orthorhombic Sc2 Si3 (#59), treated as non-magnetic by r²SCAN+rVV10 → cell volume per atom 17.1 Å³/atom
NaBa3Co4N4 (Pma2) by r²SCAN → cell volume per atom 19.6 Å³/atom
triclinic Cl5 Ge1 Ta1 Y3 (#1) by r²SCAN+rVV10 → cell volume per atom 27.1 Å³/atom
trigonal Ag2 Sn1 Te3 (#164) by r²SCAN+rVV10 → cell volume per atom 26.2 Å³/atom
orthorhombic Cr1 Te4 V1 (#62) by r²SCAN+rVV10 → cell volume per atom 25.9 Å³/atom
rhombohedral Cr1 Mg1 N2 (#166) by r²SCAN → cell volume per atom 9.2 Å³/atom
Cr4Co7Ga3 (R-3m) by r²SCAN → cell volume per atom 11.4 Å³/atom
Zn2N (P-6m2) by r²SCAN → cell volume per atom 12.7 Å³/atom
Mg3Sb2As4 (Cm) by r²SCAN+rVV10 → cell volume per atom 23.2 Å³/atom
monoclinic Cd1 Ru3 W3 (#6) by r²SCAN → cell volume per atom 15.7 Å³/atom
Nb3C3Sb (Pmmm) by r²SCAN → cell volume per atom 15.7 Å³/atom
orthorhombic Ag2 Cu2 Fe5 Na1 Se10 (#16) by r²SCAN → cell volume per atom 25.7 Å³/atom
Mn2AlC (P63/mmc) by r²SCAN → cell volume per atom 11.3 Å³/atom
triclinic La1 O6 Y3 (#1), treated as non-magnetic by r²SCAN+rVV10 → cell volume per atom 15.9 Å³/atom
rhombohedral Al1 P4 Ti3 (#166) by r²SCAN+rVV10 → cell volume per atom 15.7 Å³/atom
YMo3(BO3)4 (R32) by r²SCAN+U → cell volume per atom 11.0 Å³/atom
tetragonal NiC (nickel monocarbide) (#127) by r²SCAN → cell volume per atom 9.2 Å³/atom
trigonal Co1 Cu2 Se3 (#164) by r²SCAN+rVV10 → cell volume per atom 17.8 Å³/atom
rhombohedral B3 F51 Fe14 (#146) by r²SCAN+U → cell volume per atom 12.8 Å³/atom
HfGe4Bi5 (Pm) by r²SCAN+rVV10 → cell volume per atom 27.7 Å³/atom
orthorhombic Cs3 In1 Mg1 Sn3 (#31) by r²SCAN → cell volume per atom 46.3 Å³/atom
Na2Ni3Mn2Sn2O10 (P-1) by r²SCAN → cell volume per atom 11.1 Å³/atom
NaCaY2Mn2Zr2O12 (P1) by r²SCAN → cell volume per atom 11.7 Å³/atom
orthorhombic Ca3 In1 P4 Ru1 (#31) by r²SCAN → cell volume per atom 22.7 Å³/atom
monoclinic Au2 Ru1 Te3 (#8) by r²SCAN+rVV10 → cell volume per atom 22.6 Å³/atom
cubic Al3 S6 Y1 (#205) by r²SCAN+rVV10 → cell volume per atom 22.5 Å³/atom
tetragonal Ac2 Cu1 Fe1 O6 (#87) by r²SCAN+U → cell volume per atom 12.3 Å³/atom
monoclinic Ir1 O5 Sr3 (#15) by r²SCAN → cell volume per atom 14.6 Å³/atom
triclinic Al1 Cu1 F7 Sn1 (#1) by r²SCAN+rVV10 → cell volume per atom 12.1 Å³/atom
SiSe2 (P42/nmc) by r²SCAN+rVV10 → cell volume per atom 24.5 Å³/atom; vs observed: SiSe2 (Ibam): volume 28.28 Å³/atom (diffraction)
monoclinic Co2 O5 V1 (#15) by r²SCAN+U → cell volume per atom 11.6 Å³/atom
Co2RuSb4 (P21/c) by r²SCAN+rVV10 → cell volume per atom 18.8 Å³/atom